DFT results

HSE run on GaTaO4 (Pnc2), neutral Ga-on-Ta antisite, 24-atom cell finished: calculated maximum gap around the Fermi energy = 3.050 eV, calculated E_LUMO − E_HOMO = 1.990 eV, net spin magnetization integrated over the cell = 2 Bohr magnetons, largest single-site spin moment (m_max) = 0.809 Bohr magnetons [experiment: undoped GaTaO4 (P2/c): band gap 4.61 eV (powder, diffuse reflectance)]
r²SCAN run on GeS2-II finished: calculated maximum gap around the Fermi energy = 2.807 eV, calculated E_LUMO − E_HOMO = 2.807 eV [experiment: GeS2 (amorphous, glass): optical gap 3.2 eV (approximate)]
PBEsol0 run on YInSe3 (P3m1), antimony substituting for selenium (next to 1 In), 1 in 27 (remark: doubtful) finished: calculated maximum gap around the Fermi energy = 1.242 eV, calculated E_LUMO − E_HOMO = 1.242 eV
DD-r2SCANH run on In2Ga2PAs3 (Pm), antimony substituting for phosphorus, 1 in 4 finished: calculated maximum gap around the Fermi energy = 0.866 eV, calculated E_LUMO − E_HOMO = 0.866 eV